Simulation summary

formula, symmetry, case, theory, remark, calculated VBM–CBM gap [eV], observed
PdAg2Se (palladium silver selenide), Cmcm, (001) plane strained biaxially by -1.5%, HSE06, -, 0.00, -
LiNbPt2, P4/mmm, -1% biaxial strain in the (001) plane, HSE06, -, 0.00, -
SrIr3Ga2, P6/mmm, -, PBEsol, -, 0.00, -
TaTi2Se6 (tantalum titanium selenide), C2/m, (001) plane strained biaxially by -1.2%, HSEsol, -, 0.00, -
naquite (iron monosilicide), -, -, HSE06, -, 1.50, "band gap = 0.07 eV (cubic B20, single crystal, infrared reflectivity)"
TiRhCu2 intermetallic, I4/mmm, uniaxially strained by +3% along [100], BLYP, -, 0.00, -
C4H4GaI3N2, P-1, (001) plane strained biaxially by -1.6%, HSE06+D3(BJ), -, 3.28, -
L12 FePt3, Pm-3m, at p = 5 GPa, MVS, not the ground state, 0.00, -
Nb3Ru5Ni4 intermetallic, Pmmm, -, PBEsol, -, 0.00, -
LaSc2Si4, Immm, "-1.5% biaxial strain in the (001) plane, other dimensions held", PBEsol, -, 0.00, -
Pb3SnSeTe2S, Pmm2, "ordered, space group Pmm2, 46% unlike pairs", HSE06, doubtful: the cell's symmetry or starting geometry may have kept it from a lower structure, 0.47, -
POI3, Pmn2_1, uniaxially strained by +1.5% along [001], rev-vdW-DF2, -, 1.70, -
α-NiS, P63/mmc, -1.5% biaxial strain in the (0001) plane, r²SCAN, -, 0.00, "unstrained NiS (hexagonal NiAs-type, low-temperature phase, P63/mmc): band gap = 0.15 eV (single crystal, optical reflectivity)"
lead metaniobate, Pmma, -, HSE06, -, 2.92, -
Cu2InBi, Pmm2, -, LDA, -, 0.00, -
Ag2CdSnSTe3, Cc, -, GW (G0W0 from HSE06), -, 0.56, -